* hexagonal Ta₃N(10-11) slab in #182: r²SCAN surface energy 2.73 J/m²
* triclinic Fe₄Ni₃ in #2: r²SCAN, for the best-conducting or the mean polarisation energy of the lowest plasmon for the best-conducting or the mean polarisation 11.97 eV
* BGO (Bi₄Ge₃O₁₂): r²SCANh volume 15.4 Å³ per atom [observed: volume = 15.34 Å³/atom (diffraction)]
* beta-Ge₃N₄: Boltzmann equation in r²SCAN share of the lattice thermal conductivity that is tunnelling between modes at 300 K by the Boltzmann equation in r2SCAN 0.00 %, ratio of the best direction's lattice thermal conductivity to the worst's at 300 K by the Boltzmann equation in r2SCAN 2.68, lattice thermal conductivity in its worst direction at 300 K by the Boltzmann equation in r2SCAN 38.96 W/(m K), mean width of the phonons, as a share of their frequency, in r2SCAN at 300 K 0.2 %, mean lattice thermal conductivity in r2SCAN at 300 K 60.74 W/(m K)
* hexagonal LiBC in #194: evGW0 from r²SCAN least direct gap by evGW0 2.11 eV
* triclinic V₂Si₂O₇ in #2: Boltzmann equation in r²SCAN+U (remark: without scattering by spins) ratio of the lattice thermal conductivity in r2SCAN+U at 300 K in the best direction to that in the worst 1.04, lattice thermal conductivity in r2SCAN+U at 300 K in the worst direction 7.25 W/(m K), mean lattice thermal conductivity at 300 K by the Boltzmann equation in r2SCAN+U 7.40 W/(m K)
* monoclinic AlNbO₄ in #12: a calculation of effective masses (r²SCAN on HSE06's structure, without spin-orbit coupling) electrons' distance to the next band at their edge 0.51 eV, holes' least distance to the next band, among the states near their edge 0.07 eV, hole mass in the lightest direction 3.15 mₑ, hole mass in the heaviest direction 7.26 mₑ, distance from the holes' edge to the other spin's 0.00 eV, holes' distance to the next band at their edge 0.32 eV
* 8H-SiC in #186: HSE06 lattice thermal conductivity along a at 300 K by the Boltzmann equation in HSE06 432.98 W/(m K), lattice thermal conductivity along b at 300 K by the Boltzmann equation in HSE06 432.98 W/(m K), lattice thermal conductivity along c at 300 K by the Boltzmann equation in HSE06 286.96 W/(m K), free path beyond which half of the heat is carried at 300 K by the Boltzmann equation in HSE06 638.9 nm, mean lattice thermal conductivity with one isotope of each element at 300 K by the Boltzmann equation in HSE06 437.68 W/(m K), share of the heat-carrying phonons' scattering that is by four-phonon collisions at 300 K by the Boltzmann equation in HSE06 1.1 % [observed: SiC (4H, P63mc): thermal conductivity = 345 W/(m K) (single crystal, along c, 300 K, semi-insulating); SiC (hexagonal α, P63mc): thermal conductivity = 490 W/(m K) (single crystal, in the basal plane, 298 K)]
* HP3-SiS₂: B3LYP, of the electrons alone, at long wavelengths birefringence 0.022, refractive index 2.106
* Li2Er2B2SeO10 in P21/c, (021) surface: r²SCAN (remark: perhaps lowered by a distortion) surface energy 0.97 J/m²
* orthorhombic RaYInO₄ in #29: HSE06 theoretical band gap 3.41 eV
* cubic pyrochlore Y₂Ge₂O₇: HSE06 theoretical least direct gap 5.39 eV, density 5.97 g/cm³, energy above competing phases 11 meV/atom
* tetragonal Dy₂Mo₃O₁₂ in #113: r²SCANh electronic permittivity 3.14, lowest optical vibration at Γ 38 cm⁻¹, highest vibration at Γ, with the longitudinal shift 1027 cm⁻¹
* BaSn3O4 in P-62c: r²SCAN lattice thermal conductivity along a at 300 K by the Boltzmann equation in r2SCAN 1.84 W/(m K), lattice thermal conductivity along b at 300 K by the Boltzmann equation in r2SCAN 1.84 W/(m K), lattice thermal conductivity along c at 300 K by the Boltzmann equation in r2SCAN 6.92 W/(m K), free path beyond which half of the heat is carried at 300 K by the Boltzmann equation in r2SCAN 40.8 nm, mean lattice thermal conductivity with one isotope of each element at 300 K by the Boltzmann equation in r2SCAN 3.58 W/(m K), share of the heat-carrying phonons' scattering that is by four-phonon collisions at 300 K by the Boltzmann equation in r2SCAN 6.6 %
* rhombohedral Ce₂PH₄ in #166: r²SCAN+D4 volume 13.2 Å³ per atom
* tetragonal Nb₅GaSb₂ in #140: r²SCAN shear modulus 94 GPa, Young's modulus 239 GPa
* orthorhombic ZnIn₂SnO₆ in #73, temperature: 300: Boltzmann equation in r²SCAN mean lattice thermal conductivity in r2SCAN at 300 K 5.38 W/(m K), lattice thermal conductivity in its worst direction at 300 K by the Boltzmann equation in r2SCAN 5.34 W/(m K), ratio of the best direction's lattice thermal conductivity to the worst's at 300 K by the Boltzmann equation in r2SCAN 1.02, mean width of the phonons, as a share of their frequency, at 300 K by the Boltzmann equation in r2SCAN 2.87 %, share of the lattice thermal conductivity that is tunnelling between modes at 300 K by the Boltzmann equation in r2SCAN 14.47 %
* AgGa5Te8 in P-42m, temperature: 600, bands: hse06, carriers: electrons, doping: 19: strained cells' levels (r²SCAN, without spin-orbit coupling) electrons' deformation potential 3.1 eV
* CrB-type VB: r²SCAN bulk modulus 288 GPa
* tetragonal HfMoAl₆ in #123: r²SCAN with spin-orbit coupling inversion energy by r2SCAN (negative if inverted) -2.41 eV
* ZnSiAsP in I212121: r²SCAN's bands fitted to HSE06's (with spin-orbit coupling) band gap of the bands used, in HSE06 with spin-orbit coupling 1.81 eV
* orthorhombic BaY₂O₄ in #62: HSE06 electronic permittivity 3.81, lowest optical vibration at Γ 54 cm⁻¹, highest vibration at Γ, with the longitudinal shift 589 cm⁻¹
* AcIr3Ga2 in P6/mmm: r²SCAN spread of the superconducting gap over the Fermi surface in r2SCAN 102 %, coherence length without defects in r2SCAN 120 nm, London penetration depth without defects in r2SCAN 47 nm, product of λ and the phonons' mean square energy in r2SCAN 110 meV², logarithmic mean energy of the phonons that couple in r2SCAN 9.4 meV
* Cd3Br2 in Fddd: r²SCAN+D4 volume 31.8 Å³ per atom